First-principles data

- SrSnI2 (P-3m1): SevenNet-l3i5 (machine-learned potential) shear modulus (Hill average) 6.04 GPa, Young's modulus (Hill average) 16.36 GPa, elastic constant C11 27.25 GPa, elastic constant C12 13.47 GPa, elastic constant C13 12.41 GPa, elastic constant C33 38.89 GPa
- LuFe6Ge3Si3 (P-6m2), ε_[0001] = +2.4%, uniaxial: MS2 net magnetic moment 0.7 μB/atom
- reidite (zirconium silicate), (001)-plane biaxial strain: +1%: rigid-ion Morse (force field) energy relative to the unstrained cell 3.712 meV/atom, mean in-plane stress, positive in tension 5.880 GPa
- InAlAsSb (Pmm2), on the lattice of GaAlAsSb: PBEsol lowest optical phonon at the zone centre (negative if imaginary) 28.50 cm⁻¹
- gallium antimonide (P6_3mc), keeping the InSb lattice: PBE+D3 elastic constant C44 19.76 GPa, Poisson's ratio (Hill average) 0.061, longitudinal speed of sound in a polycrystal 3.256 km/s, transverse speed of sound in a polycrystal 2.226 km/s, elastic Debye temperature 220.4 K; vs expt.: unstrained GaSb (F-43m): longitudinal speed of sound = 4.26 km/s (298 K), transverse speed of sound = 2.52 km/s, Debye temperature = 265 K (bulk value); unstrained GaSb (sphalerite, F-43m): Poisson's ratio = 0.3
- FeRu (Pm-3m): CHGNet 0.3.0 (machine-learned potential) volume 13 Å³/atom
- AlBN2 (P3m1), -1.5% biaxial strain in the (0001) plane: PET-OMAD-S (machine-learned potential) energy relative to the unstrained cell 6.492 meV/atom, mean in-plane stress, positive in tension -8.691 GPa
- Mg3Hf2O7 (Cmc2_1), (001)-plane biaxial strain: +3%: r²SCAN longest distance from Hf to its first shell of neighbours 2.143 Å, strain normal to the (001) plane -1.854 %
- niobium (Im-3m): PBE density of states within about 0.2 eV of the Fermi level 1.480 states/eV per atom, mean Fermi velocity 5.731 10⁵ m/s
- Fe2CoPd (P4/mmm), -4.5% biaxial strain in the (001) plane: PET-OMat-S (machine-learned potential) energy relative to the unstrained cell 15.06 meV/atom, mean in-plane stress, positive in tension -3.974 GPa
- zinc-blende ZnS, (111)-plane biaxial strain: +2%: PBE lattice constant a 5.497 Å, density 3.898 g/cm³, mean distance to the nearest neighbour 2.362 Å, shortest distance from S to its first shell of neighbours 2.362 Å, longest distance from S to its first shell of neighbours 2.387 Å; vs expt.: unstrained ZnS (cubic, F-43m): a = 5.41 Å (300 K); unstrained ZnS (β, F-43m): density = 4.09 g/cm³ (300 K)
- monoclinic lithium sulfate, ε_[010] = -0.75%, uniaxial: r²SCAN (remark: doubtful) lattice constant c 8.236 Å; vs expt.: Li2SO4 (P21/c): c = 8.239 Å (diffraction, on the paper's own axes)